According to vdW-DF-cx, the Cd$_3$S$_2$Te (11-20) surface (#156) (4.3 Å film) has an electron affinity of 3.49 eV.
According to DFT-HSE06, the NbNi$_8$ (100) surface (#139) (7.5 Å film) has a total magnetic moment per atom of 0.52 μB per atom.
At the DFT-PBEsol level, MgPb$_2$Sn$_2$Se$_5$ (#44) (remark: without LO-TO splitting) shows an ω$_{max}$(Γ) of 211 1/cm.
According to DFT-r2SCAN, SrPdAuAs2 (P4/nmm) has an E$_f$ of -0.73 eV atom⁻¹.
At the DFT-PBEsol level, Cu$_{10}$Zn$_8$InSn (#139) shows a volume per atom of 13.2 A^3/atom.
According to r2SCAN+SOC, delafossite YCuO2 (R-3m) has a computed largest spacing between adjacent energy levels near the Fermi level of 2.935 eV and a computed E$_{gap}$ (HOMO-LUMO) of 2.935 eV. In the lab, YCuO2 (phase not stated) shows an optical gap of 3.5 eV.
According to DFT-PBEsol, the (10-10) surface of RhNiP (P-62m) (15.3 Å film) has a surface energy per unit area of 1.80 J/m2.
At the HSE12s+SOC level, a (110) slab of Ru$_4$RhAl$_5$ (about 9 Å thick ({310} on the underlying cubic axes), with Pt for the outermost Al) shows a computed E$_{gap}$ of 0.00 eV.
According to r2SCAN+D3(BJ), MoTe$_2$ (molybdenum ditelluride) (#11) has a length of lattice vector a of 6.323 Å, a unit-cell parameter b of 3.494 Å, a lattice parameter c of 13.98 Å, a mass density of 7.560 g/cm^3, an average nearest-neighbour interatomic distance of 2.733 Å and a conventional unit cell angle β of 92.96 degrees. Experiment gives MoTe2 (P21/m) a = 6.313, b = 3.471, c = 13.805 Å (powder XRD, on the paper's own axes) and a density of 7.67 g/cm³ (β, monoclinic).
At the DFT (LDA) level, the BaAuIn$_2$Ge (100) surface (#107) (4.7 Å film) shows a DOS within ~0.2 eV of E$_F$ of 0.512 states/eV per atom.
At the SG4 level, the Y$_3$PtGa$_3$Sn$_2$ (10-10) surface (#189) (12.5 Å film) shows a workfunction of 3.32 eV.
According to DFT-PBEsol, ordered Sr$_{0.5}$Ca$_{0.5}$CrO$_4$ (#119) has a bulk modulus B$_0$ of 70 GPa.
According to DFT-PBEsol, CrPdAgAu (#47) has a total magnetic moment per atom of 1.03 μB per atom.
At the HSE06+D3(BJ) level, yttrium substituting for molybdenum in 2H-molybdenum diselenide (1 in 8) (remark: doubtful: it includes the strain energy of another functional's geometry) shows an energy of substitution of 0.77 eV.
According to HSEsol, the (001) surface of B-Ta2O5 (C2/c) (5.4 Å film) has a computed E$_{gap}$ of 4.15 eV. Experimentally, bulk Ta2O5 (phase not stated) has a band gap of 3.9 eV.
At the SOGGA11 level, Sc$_4$GeAsTe$_2$ (#10) shows a DOS within ~0.4 eV of E$_F$ of 0.344 states/eV per atom.
According to HSE06+D3(BJ), a 2D form of PdSeS (#156) (1 layer) (remark: doubtful: this k-mesh is coarse for a metal) has an electron affinity of 4.50 eV.
According to DFT-HSE06, zirconium substituting for titanium in BaTiS$_4$ (#15) (1 in 8) has a length of lattice vector a of 7.039 Å, a unit-cell parameter b of 16.96 Å, a lattice parameter c of 5.686 Å, a mean distance between the dopant and its 6 nearest neighbours of 2.572 Å and a relative change in mean atomic volume of 0.991 %.
According to DFT-HSE06, the (010) surface of Fe2GeO5 (Cmcm) (9.8 Å film) has an ionisation energy of 7.63 eV.
According to DFT-r2SCAN, NbPd$_9$Ag$_2$ (#123) has a DOS within ~0.4 eV of E$_F$ of 0.757 states/eV per atom.
According to DFT-r2SCAN, the (10-10) surface of Cs5CuBi2 (R-3m) (5.6 Å film) has a workfunction of 1.62 eV.
At the SCAN+rVV10 level, the Na$_2$PdSe$_2$ (100) surface (#36) (7.4 Å film) shows an ionisation energy of 3.87 eV.
At the DFT-HSE06 level, InNbO$_3$ (#148) shows a computed E$_{gap}$ of 1.09 eV.
According to DFT-PBEsol, the (11-20) surface of Ga2NAs (R3m) (7.2 Å film) has a surface energy per unit area of 0.28 J/m2.